Crystal  Symmetry  System  Functional  Remark  Result  observed
PdK2Br3Cl  No. 38  -  r2SCAN  -  onset of the high-absorption region (α ≥ 10/μm) 3.084 eV; 589 nm reflectivity 11.56 %; refractive index at 589 nm 2.030; k (589 nm) 0.012; refractive index at 193 nm 1.677; k (193 nm) 0.271  -
MoW2ZrSi4  No. 12  -  PBEsol  -  length of lattice vector a 8.925 Å; lattice parameter b 4.218 Å; c-axis length 6.618 Å; density ρ 8.977 g/cm3; mean nearest-neighbor separation 2.477 Å; angle between the a and c axes of the conventional cell 97.76 deg  -
Zn3Pt5  No. 65  uniaxial strain ∥ [001]: +2%  MACE-MPA-0 (machine-learned potential)  -  strain energy per atom 2.448 meV/atom; tension-positive uniaxial stress 2.699 GPa  -
Sn3Pd2  No. 194  ε_biax = -4.5% in the (10-10) plane  PBEsol  -  cell volume per atom 20.5 Å3/atom  -
AlMo4Ti  No. 12  -  PET-OMat-S (machine-learned potential)  -  lowest ω_opt(Γ) (< 0 if imaginary) 148.5 cm-1  -
monoclinic Cu2SiS3  No. 9  sheared by +3.6% between the [100] and [010] axes  r2SCAN+D3(BJ)-ATM  -  calculated Eg (direct) 1.670 eV  unstrained Cu2SiS3 (Cc): band gap = 2.56 eV (powder)
AlCu2Ti  No. 194  +1.5% biaxial strain in (0001), no Poisson relaxation  r2SCAN  -  density of states within about 0.2 eV of the Fermi energy 0.403 states/eV per atom; strain energy per atom 6.170 meV/atom; average in-plane normal stress (+ tensile, − compressive) 5.005 GPa  -
Ca2B2SiO7  No. 113  uniaxial strain ∥ [100]: +2%, transverse dimensions constant  PBEsol  -  effective mass of electrons 0.55 m0  -
ScGaN2  R-3m  -  PET-MAD-S 1.6 (machine-learned potential)  without LO-TO splitting  highest phonon wavenumber at q = 0 (without LO–TO splitting) 674 cm-1  -
AlCu2Nb  No. 225  -  SOGGA  -  C44 80.49 GPa; νH 0.376; longitudinal sound velocity vl (polycrystalline) 5.556 km/s; polycrystalline transverse sound velocity 2.474 km/s; Debye characteristic temperature from elastic data 347.4 K  -
Sc3ZnAsTe4  No. 1  -  r2SCAN  -  formation energy per atom -0.98 eV/atom  -
wurtzite BP  -  sheared by +2.25% between the [1-100] and [11-20] axes  PBE0-1/3  -  calculated Eg (direct) 4.630 eV; strain energy per atom 3.496 meV/atom; shear stress 4.348 GPa  BP (F-43m): smallest direct gap = 4.25 eV (film, photo- and electroreflectance)